First-principles data

VHfCN (R3m) | DFT-LDA | ΔEf -1.25 eV per atom
ordered SnSe₀.₅Te₀.₅, sheet, under an in-plane biaxial strain of +2% | DFT (r2SCAN) | average nearest-neighbor distance 2.772 Å | vertical height h between the lowest and highest atoms 3.095 Å | minimum distance from Sn to its nearest neighbors 2.664 Å | longest center-to-vertex distance in the Sn coordination polyhedron 3.294 Å
B₂NP (R3m) | DFT-LDA | mean atomic volume 8.5 Å³/atom
RbO4Cl (F-43m) | PBE+D3(BJ) | calculated direct band gap 5.289 eV
elpasolite Cs2LiYCl6 (Fm-3m) | DFT (PBEsol) | calculated direct band gap 4.848 eV; vs expt.: band gap = 7.5 eV (estimate from optical spectroscopy)
Pb3Zr2O7 (I4/mmm) | SevenNet-l3i5 (machine-learned potential) | mean atomic volume 15.7 Å³/atom
SnNiAuBi (P3m1) | PET-OMat-S (machine-learned potential) | mean atomic volume 21.6 Å³/atom
1T-hafnium disulphide | PET-MAD-S 1.6+D3(BJ) (machine-learned potential) | Voigt–Reuss–Hill shear modulus 23.66 GPa | Hill Young's modulus EH 58.40 GPa | C11 139.6 GPa | C12 28.08 GPa | C13 9.52 GPa | C33 34.01 GPa
cotunnite (lead dichloride) | DFT (PBE) (remark: doubtful) | electron effective mass 0.87 mₑ
mu-Co₇Nb₆ | MS2 | magnetic moment per atom 0.17 Bohr magnetons per atom
InCu (R-3m), pressure: 20 GPa | DFT (PBEsol) | electronic DOS in a window of about ±0.2 eV centered on the Fermi energy 0.326 states/eV per atom | average band velocity magnitude at EF 11.45 10⁵ m/s
MoV₂HfN₄ (P2/m) | SevenNet-l3i5 (machine-learned potential) | ΔEf -0.98 eV per atom
Si₃N₂P₂ (P2₁/m) | DFT (PBEsol) | average first-shell bond length around the Si site 1.837 Å
YScAlN3 (P3m1) | PET-OMat-S (machine-learned potential) | mean atomic volume 11.5 Å³/atom
cubic argentous oxide | DFT (r2SCAN) | mean atomic volume 17.9 Å³/atom; vs expt.: volume = 17.98 Å³/atom (diffraction)
Al₃Ta₂ (P4/m), lattice parameters set to Ta₂Ga₃ values | DFT (PBEsol) | K0 161 GPa
defect chalcopyrite mercury selenogallate | MS2 | harmonic average of the effective mass of holes over crystal directions 0.272 mₑ
karrooite (MgTi2O5) (Cmcm), -1% biaxial strain in the (001) plane | rigid-ion Morse (force field) | E(ε) − E(0) 2.603 meV/atom | average in-plane normal stress (+ tensile, − compressive) -3.627 GPa
hcp titanium | TPSS | electronic DOS in a window of about ±0.2 eV centered on the Fermi energy 0.990 states/eV per atom | average band velocity magnitude at EF 2.924 10⁵ m/s
YRbCs₂F₆ (Fm-3m) | PET-MAD-S 1.6 (machine-learned potential) | lowest optical phonon frequency at Γ (imaginary shown as negative) -71.98 1/cm
Al₄NiPt₂Co (Amm2), ε_biax = +1.5% in the (001) plane | PET-OMat-S (machine-learned potential) | mean atomic volume 13.6 Å³/atom
VZrPb₂S₆ (P-3m1) | DFT (PBE) | magnetic moment per atom 0.07 Bohr magnetons per atom
β-manganese(IV) oxide (P4₂/mnm), uniaxial strain ∥ [001]: +2% | DFT (PBEsol) | mean atomic volume 9.1 Å³/atom; vs expt.: unstrained MnO2 (P42/mnm): volume = 9.30 Å³/atom (diffraction)
ErVO4 (I41/amd) | DFT (r2SCAN) (remark: 4f levels left out) | calculated gap between occupied and unoccupied bands at the sampled k-points (may overestimate the band gap, reported as 0 below 0.1 eV) 3.06 eV